Computed values

| compound | symmetry | system | expt. | theory | remark | result |
|---|---|---|---|---|---|---|
| monoclinic Li$_{4}$TiSnO$_{6}$ | #12 | - | - | hybrid DFT (HSE06) | doubtful: it includes the strain energy of another functional's geometry | Li$_{2}$SnO$_{3}$–Li$_{2}$TiO$_{3}$ mixing energy (Cmmm endmembers as reference) 22.68 meV per atom |
| orthorhombic CrMoRu | #74 | - | - | DFT (r2SCAN) | - | mean interatomic distance between molybdenum and its 6 nearest neighbouring atoms 2.463 Å |
| ZnHgSe2 | P3m1 | - | - | SevenNet-l3i5 (machine-learned potential) | - | bulk modulus 48 GPa |
| tetragonal CuHg$_{2}$GaS$_{4}$ | #121 | - | - | hybrid DFT (HSE06) | - | calculated minimum vertical band gap 1.111 eV; harmonic mean of the directional hole effective masses 0.322 m_e |
| monoclinic Cd$_{2}$Sn$_{3}$O$_{8}$ | #12 | - | - | SevenNet-0 (machine-learned potential) | - | formation enthalpy -1.50 eV per atom |
| tetragonal Na$_{2}$CuAsS$_{4}$ | #121 | - | - | hybrid DFT (HSE06) | - | lowest optical phonon frequency at Γ (imaginary shown as negative) 69.29 cm^-1 |
| monoclinic Rb$_{2}$AuAgSe$_{2}$ | #12 | - | - | hybrid DFT (HSE06) | doubtful: it includes the strain energy of another functional's geometry | formation enthalpy -0.80 eV per atom |
| B19 NbPt | - | - | - | r²SCAN+SOC | - | V/N 16.2 Å³/atom |
| monoclinic ordered CdS$_{0.75}$Se$_{0.25}$ | #8 | - | - | hybrid DFT (HSE06) | - | formation enthalpy -0.78 eV per atom |
| TiTa3Nb2N6 | R32 | - | - | HSE03 | - | calculated E$_{g}$ 0.00 eV |
| fcc Cu | - | - | volume = 11.81 Å³/atom (diffraction) | EAM (force field) | - | V/N 12.0 Å³/atom |
| cinnabar-type HgSe | P3221 | - | HgSe (F-43m): band gap = 0.0 eV (zero-gap material) | M08-SO | - | calculated minimum vertical band gap 3.131 eV |
| Hf$_{2}$PbC MAX phase | - | (0001) plane strained biaxially by +0.75% | - | DFT (r2SCAN) | - | (0001) out-of-plane strain -0.443 % |
| GaAl3N2Sb2 | P3m1 | - | - | DFT-PBEsol | doubtful: it relaxed to a cell whose proportions differ from the given one's by over 8% | formation enthalpy -0.28 eV per atom |
| tetragonal WPt$_{2}$Ni | #119 | - | - | PET-OMat-S (machine-learned potential) | - | formation enthalpy -0.20 eV per atom |
| orthorhombic HgSnSe | #67 | at a pressure of 1.5 GPa | - | DFT (r2SCAN) | - | V/N 26.3 Å³/atom |